DFT results

HSE06+D3(BJ) run on trigonal Al2GaP2As [P3m1, No. 156], (11-20) slab, 5.9-Å-thick slab finished: conduction band minimum below the vacuum level = 4.83 eV
GGA-PBEsol run on rhombohedral InAlPAs [R3m, No. 160], (11-20) slab, 8.1-Å-thick slab finished: conduction band minimum below the vacuum level = 4.10 eV
HSE06@PBE run on Ge3Si [R3m], (11-20) surface, 9.9 Å film, hydrogen-capped finished: conduction band minimum below the vacuum level = 3.13 eV
rev-vdW-DF2 run on orthorhombic SnSe [Pnma, No. 62], freestanding sheet, 2 layers thick finished: conduction band minimum below the vacuum level = 3.74 eV; vs experiment: SnSe (orthorhombic (GeS-type, Pnma)): electron affinity = 4.03 eV ((100) face, photoemission plus optical absorption)
DFT-LDA run on cubic cesium molybdenum thallium fluoride Cs2MoTlF6 [Fm-3m, No. 225], (110) slab, 13.5-Å-thick slab finished: conduction band minimum below the vacuum level = 2.13 eV
rev-vdW-DF2 run on Pb2TeSe, freestanding sheet finished: conduction band minimum below the vacuum level = 3.41 eV
GGA-PBEsol run on rhombohedral indium aluminum arsenide In2Al3As5 [R3m, No. 160], (11-20) slab, 4.1-Å-thick slab finished: conduction band minimum below the vacuum level = 3.72 eV
GGA-PBE run on hexagonal Sn [P6_3/mmc, No. 194], (0001) slab, film thickness: 3.8 Å, termination: H finished: conduction band minimum below the vacuum level = 4.54 eV